Na₂(NO₂)(NO₃) (C2, No. 5); r2SCAN meta-GGA; calculated bandgap 3.17 eV
Ba₂Au₂SiAs (P-6m2, No. 187); r2SCAN meta-GGA; calculated bandgap 0.00 eV
rubidium chromium chloride RbCrCl₃ (C2/m, No. 12); r2SCAN+rVV10; calculated bandgap 0.82 eV
BaSi2-type BaGe₂; HSE06 hybrid DFT; calculated bandgap 0.92 eV [measured: band gap = 1.0 eV (orthorhombic)]
defect chalcopyrite HgAl₂Te₄; evGW0; calculated bandgap 2.40 eV
ClO2 (P-1); DD-r2SCANH; calculated bandgap 1.16 eV
TiO(C4O4) (P1); r2SCAN+rVV10; calculated bandgap 1.95 eV
zinc indium sulfide ZnIn₂S₄ (P2₁/m, No. 11); r2SCAN+rVV10; calculated bandgap 1.89 eV [measured: ZnIn2S4 (phase not stated): band gap = 2.6 eV (single crystal, photoelectric measurements)]
PdTe2 (P-3m1); DFT (PBEsol); calculated bandgap 0.00 eV [measured: band gap = 0 eV (a metal, no gap)]
RbKSiF₆ (F-43m, No. 216); r2SCAN meta-GGA; calculated bandgap 8.39 eV
Ga₂TeSe₄ (I4/m, No. 87); HSE06 hybrid DFT; calculated bandgap 2.20 eV
ThTe₂Br₂ (C2/m, No. 12); HSE06 hybrid DFT; calculated bandgap 0.79 eV
alpha-LiNbWO₆; HSE06 hybrid DFT; calculated bandgap 3.90 eV
Tl₃SCl (C2/m, No. 12); HSE06 hybrid DFT; calculated bandgap 0.72 eV
YZnSbTe (R3m, No. 160); HSE06 hybrid DFT; calculated bandgap 0.13 eV
Rh-Pd-Be compound RhPd₃Be₄ (Im-3m, No. 229); r2SCAN meta-GGA; calculated bandgap 0.00 eV